Calculated properties

PET-OMat-S (machine-learned potential) predicts that SiGe (space group P-3m1) has a volume of 22.0 Å³/atom. DFT (PBE) gives rock salt scandium antimonide (space group Fm-3m) a volume of 25.4 Å³/atom. In the lab, it shows a volume of 25.05 Å³/atom (diffraction). RPBE gives AlN (aluminum nitride) a volume of 10.7 Å³/atom. In experiments on it, the volume is 10.43 Å³/atom (diffraction). DFT (PBEsol) predicts that NaNCO (space group R3m) has a volume of 14.1 Å³/atom. In experiments on NaNCO (R3m), the volume is 13.93 Å³/atom (diffraction). vdW-DF-C09 predicts that B1 barium selenide (-1% [110] uniaxial strain) has a volume of 35.3 Å³/atom. When unstrained BaSe (Fm-3m) is measured, the volume is 35.94 Å³/atom (diffraction). DFT (PBEsol) predicts that B1 lanthanum monosulfide (ε_biax = -2% in the (001) plane) has a volume of 23.6 Å³/atom. Experimentally, unstrained LaS (Fm-3m) has a volume of 25.08 Å³/atom (diffraction). PET-MAD-S 1.6 (machine-learned potential) gives zinc blende aluminum phosphide (P = 2 GPa) a volume of 20.0 Å³/atom. DFT (PBEsol) predicts that B1 scandium nitride (P = 6 GPa) has a volume of 10.8 Å³/atom. Measurements on ScN (Fm-3m) at ambient pressure find a volume of 11.39 Å³/atom (diffraction). PET-OMAD-S (machine-learned potential) predicts that half-Heusler hafnium nickel tin (P = 8 GPa) has a volume of 17.4 Å³/atom. Experimentally, HfNiSn (F-43m) at ambient pressure has a volume of 18.77 Å³/atom (diffraction). PET-OMAD-S+D3(BJ) (machine-learned potential) gives AlInN2 (space group R3m) (ε_biax = -3% in the (0001) plane) a volume of 12.1 Å³/atom. EAM (force field) gives Cu (copper) (P = 12 GPa) a volume of 11.0 Å³/atom. Measurements on Cu (Fm-3m) at ambient pressure find a volume of 11.83 Å³/atom (diffraction). optB88-vdW predicts that GaRhLi2 (space group F-43m) has a volume of 13.6 Å³/atom. Experimentally, it has a volume of 13.72 Å³/atom (diffraction).